Simulation summary

| compound | symmetry | case | functional | remark | result | lab value |
|---|---|---|---|---|---|---|
| Cd3Zn3S2Se4 | #8 | - | DFT (r2SCAN) | - | cell parameter a 15.22 Å; unit cell dimension b 4.097 Å; lattice parameter c 9.800 Å | - |
| Cs10AgAuO4Te2 | I4/mmm | - | hybrid DFT (HSE06) | doubtful: it includes the strain energy of another functional's geometry | energy relative to the composition-weighted average of Cs5AgO2Te and Cs5AuO2Te in their P4/mmm forms 0.183 meV atom⁻¹ | - |
| Fe2Ni5 | #12 | - | MACE-MPA-0 (machine-learned potential) | - | modulus of rigidity (Hill average) 84.29 GPa; VRH Young's modulus 219.9 GPa; isotropic Poisson ratio (VRH) 0.304; vL (polycrystal) 5.919 km/s; S-wave velocity of the polycrystalline material 3.139 km/s; elastic Debye temperature θD 466.3 K | - |
| Dy2CuGa | #123 | (1 1 0) slab, 4.9 Å slab | DFT (PBEsol) | not the ground state | average nearest-neighbour interatomic distance 2.787 Å; geometric slab thickness excluding atomic radii 2.699 Å; shortest interatomic distance d_min 2.731 Å | - |
| CaSO4 | #88 | neutral Ca monovacancy, calculated in a cell of 24 atoms | DFT (PBEsol) | - | total magnetic moment per cell 2 μB; highest spin magnetic moment among all atomic sites 0.184 μB | - |
| 2H-WTe2 | - | - | HISS | - | calculated largest Eg near the Fermi energy 1.268 eV; calculated gap between the highest occupied and lowest unoccupied levels 1.268 eV | WTe2 (Pmn21): band gap 0.07 eV (nanostructure, 1 layer, micro-focus laser ARPES at 30-40 K) |
| Ca2Au9Sn | #12 | Cd-for-Au substitution (6-fold site), site fraction 1/27 | HSEsol | doubtful: the cells may differ in a second way, such as a distortion that only some of them made, so their differences needn't come from the stated change | electronic density of states near the Fermi level (within about 0.4 eV) 0.298 states/eV per atom | - |
| Nb4VW3 | #65 | - | HISS | - | electronic density of states near the Fermi level (within about 0.4 eV) 0.764 states/eV per atom; energy relative to the composition-weighted average of V5W3 and Nb5W3 in their Cmmm forms 39.22 meV atom⁻¹ | - |